crystal, space group, case, method, remark, result, experimental value
ZrGeSiO6, P2, -, WC, -, electron effective mass 0.99 m_e, -
cubic Ag2O, Pn-3m, -, PET-MAD-S 1.6 (machine-learned potential), -, lowest optical phonon at the zone centre (negative if imaginary) 41.95 cm⁻¹, -
Ta2O5, Pmm2, sheared by +1.5% between the [001] and [100] axes, PBE, -, theoretical smallest direct gap 2.667 eV, "unstrained Ta2O5 (Amm2): band gap 4.0 eV (powder, diffuse reflectance)"
MoSnTe4, P2/m, -, optB88-vdW, -, formation energy -0.05 eV/atom, -
Ba2AgSb, Fm-3m, (001) plane strained biaxially by -1.5%, PBEsol, -, lowest optical phonon at the zone centre (negative if imaginary) 58.24 cm⁻¹, -
Co2Cu, I4/mcm, -, PBEsol, -, formation energy 0.43 eV/atom, -
ordered Ba0.5Ca0.5HfO3, Pm, -, PBE, -, electron effective mass 0.56 m_e, -
WNiAl2, Fm-3m, -, PBEsol, -, theoretical band gap 0.00 eV, -
Rb2PtS2, Immm, -3.6% axial strain along [100] at fixed cross-section, r2SCAN, -, electron effective mass 0.71 m_e, -
Si3Al, I4/mmm, pressure: 8 GPa, PBE, -, density of states within about 0.2 eV of the Fermi level 0.403 states/eV per atom; mean Fermi velocity 13.60 10⁵ m/s, -
SrTiO3, P4mm, on the lattice of BaTiO3, PBE, -, mean distance to the nearest neighbour 2.061 Å; mean distance from the Sr site to its 12 nearest neighbours 2.890 Å, -
Ti5Mo2C3N4, Cm, -3% biaxial strain in the (001) plane, PBEsol, doubtful, energy relative to the unstrained cell 33.28 meV/atom, -
gamma-In2Se3, -, -, PBEsol, -, volume 28.7 Å³/atom, volume 28.22 Å³/atom (diffraction)
A15 Nb3Sb, -, "(001) in-plane biaxial strain of -3.6%, no out-of-plane cell relaxation", LDA, -, mean distance to the nearest neighbour 2.598 Å; shortest distance from Nb to its first shell of neighbours 2.492 Å; longest distance from Nb to its first shell of neighbours 3.155 Å, -
PtNiCu2, C2/m, -, PBEsol, -, lattice constant a 8.540 Å; lattice constant b 2.628 Å; lattice constant c 4.404 Å; density 13.05 g/cm³; mean distance to the nearest neighbour 2.522 Å; β of the conventional cell 101.4 °, -
ordered NiGe0.5Si0.5, P21, -, PBE, -, lattice constant a 4.654 Å; lattice constant b 4.540 Å; lattice constant c 4.714 Å; density 7.276 g/cm³; mean distance to the nearest neighbour 2.372 Å; β of the conventional cell 92.14 °, -
Hf2ZrTi2N5, R-3m, -1.5% uniaxial strain along [0001], PBE, -, volume 10.9 Å³/atom, -
MnI2, -, "2D sheet, at the lattice parameters of CrI2", PBE, -, mean distance to the nearest neighbour 2.855 Å; height between the outermost atoms 3.265 Å; mean distance from the Mn site to its 4 nearest neighbours 2.855 Å, -
ordered In0.4Al0.6As, R3m, (0001) plane strained biaxially by -3%, PET-OMat-S+D3(BJ) (machine-learned potential), -, "energy relative to the unstrained cell 19.63 meV/atom; mean in-plane stress, positive in tension -4.338 GPa", -
ordered Hg0.5Cd0.5Se0.5Te0.5, Pmm2, (010) plane strained biaxially by -4.5%, r2SCAN, -, longest distance from Cd to its first shell of neighbours 2.778 Å; strain normal to the (010) plane 4.597 %, -
In3Al2BN6, P31m, +1% axial strain along [0001] at fixed cross-section, PBE, -, lowest optical phonon at the zone centre (negative if imaginary) 134.7 cm⁻¹, -
NbN, I41md, -, r2SCAN, -, elastic constant C33 646.8 GPa; elastic constant C44 221.5 GPa; Poisson's ratio (Hill average) 0.203; longitudinal speed of sound in a polycrystal 8.980 km/s; transverse speed of sound in a polycrystal 5.479 km/s; elastic Debye temperature 813.4 K, "NbN (hexagonal epsilon-NbN, P63/mmc): Poisson's ratio 0.272 (ceramic, 300 K, ultrasonic interferometry), longitudinal speed of sound 8.77 km/s (ceramic, 300 K, ultrasonic interferometry), transverse speed of sound 4.91 km/s (ceramic, 300 K, ultrasonic interferometry), Debye temperature 738 K (ceramic, 300 K, from elastic constants, ultrasonic interferometry)"
Fe3Co4Ni2Ga3, P-3m1, -, PBE, -, density 8.531 g/cm³; mean distance to the nearest neighbour 2.460 Å; lattice constant a 4.061 Å; lattice constant c 9.944 Å; mean distance from the Ga site to its first shell of neighbours 2.611 Å, -
InGaAlAs3, P3m1, -, PET-MAD-S 1.6 (machine-learned potential), -, volume 24.7 Å³/atom, -